| Formula | Symmetry | System | measured | Functional | Remark | Result |
|---|---|---|---|---|---|---|
| CaIrGaAl | R3m | (11-20) surface, 17.1 Å film | - | r2SCAN+SOC | - | work function φ 4.09 eV |
| GaSe | Fm-3m | - | GaSe (P-6m2): bulk modulus = 28.6 GPa (the Reuss average, which is a lower bound, from measured elastic constants) | optB88-vdW | - | bulk modulus B 56 GPa |
| ordered Hf0.75Zr0.25C | P4/mmm, no. 123 | neutral C vacancy defect (VC) (next to 5 Hf and 1 Zr), supercell size: 32 atoms, reference: pure elements | - | hybrid DFT (HSE06) | doubtful: it includes the strain energy of another functional's geometry | ΔEf 1.37 eV |
| VNiGa | I4mm, no. 107 | - | - | HSEsol | - | average DOS within approximately ±0.4 eV of the Fermi level 0.485 states/eV per atom |